DFT results

formula; space group; case; theory; remark; result; experimental value
RuN; P6̄2m; using the TaN cell parameters; GGA-PBE; -; "electronic density of states near the Fermi level (within about 0.2 eV) 1.023 states/eV per atom; spin polarization near the Fermi level 5.93 %; largest local spin magnetic moment μ_spin 0.567 μ_B"; -
PdIn; Pm-3m; -3% uniaxial strain along [110]; MACE-MPA-0 (machine-learned potential); -; "total energy per atom referenced to zero strain 3.037 meV atom⁻¹; σ (uniaxial, tension positive) -1.802 GPa"; -
hexagonal ZnTe; P6₃mc; -; GGA-PBE; -; volume 30 A^3/atom; volume 27.59 Å³/atom (diffraction)
GaAl4As5; Imm2; +1% uniaxial strain along [001], other dimensions held; DFT-LDA; -; "average nearest-neighbor distance 2.448 angstrom; shortest center-to-vertex distance in the Al coordination polyhedron 2.451 angstrom; longest Al–neighbour distance in the first coordination sphere 2.452 angstrom"; -
ε-GaTe; P-6m2; -; DFT-LDA; -; "C33 28.75 GPa; C44 10.48 GPa; VRH Poisson's ratio 0.241"; -
MgZn₂O₃; P3̄m1; -; DFT-LDA; doubtful: it includes the strain energy of another functional's geometry; ΔE (vs. P3m1 phase) 31.50 meV atom⁻¹; -
MgSnN₂; P3m1; using the MgGeN₂ cell parameters; RPBE; doubtful: the gap is so narrow that the bands may be crossed or inverted; calculated bandgap energy 0.1 eV; unstrained MgSnN2 (alloy, Fm-3m): band gap 2.3 eV
CaPbZrTiO₆; Aem2; -; GGA-PBEsol; doubtful; directional harmonic mean hole mass ⟨1/mh*⟩⁻¹ 2.925 mₑ; -